| Compound | Space group | System | Functional | Remark | Result | expt. |
|---|---|---|---|---|---|---|
| CoTeI | Pmmn, No. 59 | neutral I-on-Te antisite (I$_{Te}$), cell size N$_{atoms}$ = 24 | PBEsol+DMFT | - | largest long-lived d-shell local moment in the paramagnetic state 0.326 Bohr magnetons; largest instantaneous d-shell magnetic moment 1.386 Bohr magnetons | - |
| Sr$_3$Ca$_4$Zn | P4/mmm, No. 123 | neutral C interstitial (C$_{i}$), cell size N$_{atoms}$ = 32 | LDA | - | electronic DOS in a window of about ±0.4 eV centered on the Fermi energy 1.031 states/eV per atom | - |
| Ti$_3$AlC | C2/m, No. 12 | Au incorporated on the Ti sublattice (Au$_{Ti}$), 1-in-21 replacement | r2SCAN+D3(BJ)+SOC | - | substitution energy E$_{sub}$ 2.21 eV | - |
| NbWS$_3$Se | P3m1, No. 156 | neutral missing S atom (V$_{S}$) (site 1 of 6), 48 atoms per supercell, pure elements as reference | r2SCAN+rVV10 | - | ΔE$_f$ 3.95 eV | - |
| Ir$_2$MnTe$_6$(010) surface | C2/m, No. 12 | 5.9 Å thick film | GGA-PBEsol | - | magnetic moment per atom 0.34 μ_B/atom | - |
| K$_3$H$_2$F | Immm, No. 71 | - | SevenNet-l3i5 (machine-learned potential) | - | formation energy -1.06 eV per atom | - |
| Mg3Y2Au4 | P-3m1 | (10-10) surface, 16.4 Å film | HSE | - | calculated band-gap energy 0.00 eV | - |
| Ti$_5$GaSb$_2$(101) surface | I4/mcm, No. 140 | 6.9 Å thick film | r²SCAN | - | electronic DOS in a window of about ±0.2 eV centered on the Fermi energy 1.113 states/eV per atom | - |
| InCu$_5$ | Pm, No. 6 | - | r²SCAN | - | atomic volume 13.2 Å^3/atom | - |
| Ba$_2$FeBiO$_6$ | Fm-3m, No. 225 | - | MACE-MPA-0 (machine-learned potential) | not the ground state | G$_H$ 63.39 GPa; Hill Young's modulus E$_H$ 160.8 GPa; second-order elastic constant C$_{11}$ 186.7 GPa; second-order elastic constant C$_{12}$ 80.08 GPa; second-order elastic constant C$_{44}$ 71.18 GPa; ν (Hill average) 0.268 | - |
| MgYTl | P-62m | - | SevenNet-0 (machine-learned potential) | - | atomic volume 25.9 Å^3/atom | volume 24.92 Å³/atom (diffraction) |
| Ti4CuGa5 | P4/m | (101) surface, 13.1 Å film | PET-OMAD-S (machine-learned potential) | - | γ$_{surf}$ 2.07 J m-2 | - |
| Rh3In | I4/mmm | (100) surface, 7.9 Å film | PET-OMat-S (machine-learned potential) | - | γ$_{surf}$ 1.73 J m-2 | - |
| Be2ZnSe3 | Cc | - | optB86b-vdW | doubtful: it includes the strain energy of another functional's geometry | formation energy -0.77 eV per atom | - |
| Nb$_2$In$_5$(100) surface | P4/mbm, No. 127 | 15.0 Å thick film | HSE | - | work function 4.03 eV | - |
| Zr$_2$TiCN$_2$ | P3m1, No. 156 | - | HSE | - | electronic DOS in a window of about ±0.4 eV centered on the Fermi energy 0.265 states/eV per atom | - |